Computed values

[r²SCAN+SOC] Hf3N in P6322: calculated band gap Eg = 0.00 eV
[vdW-DF-cx] Sr2ZnSi3 in Cm: calculated band gap Eg = 0.00 eV
[hybrid DFT (HSE06)] Cu2HgSiSe4 in #121: calculated band gap Eg = 1.01 eV
[hybrid DFT (HSE06)] D022 VNi3 in I4/mmm, +1.5% biaxial strain in the (001) plane: calculated band gap Eg = 0.00 eV
[hybrid DFT (HSE06)] W2Co6AlCu3 in #107 (remark: doubtful: the cell isn't fully relaxed): calculated band gap Eg = 0.00 eV
[rVV10] SiBr4 in #121: calculated band gap Eg = 3.45 eV
[SCAN] full-Heusler TiCo2Ge: calculated band gap Eg = 0.00 eV
[MS0] SnGe3Si2N8 in R-3m: calculated band gap Eg = 1.80 eV
[hybrid DFT (HSE06)] CsGaSe2 in #15, at 0.5 GPa: calculated band gap Eg = 3.58 eV
[DFT (PBEsol)] CsNa2Sc3Se6 in #8: calculated band gap Eg = 1.30 eV
[hybrid DFT (HSE06)] NbAs in #109, applied [100]–[001] shear of +5.4%: calculated band gap Eg = 0.00 eV [observed: unstrained NbAs (I41md): band gap 0 eV (a metal, no gap)]
[hybrid DFT (HSE06)] Nb2CuRh in #12: calculated band gap Eg = 0.00 eV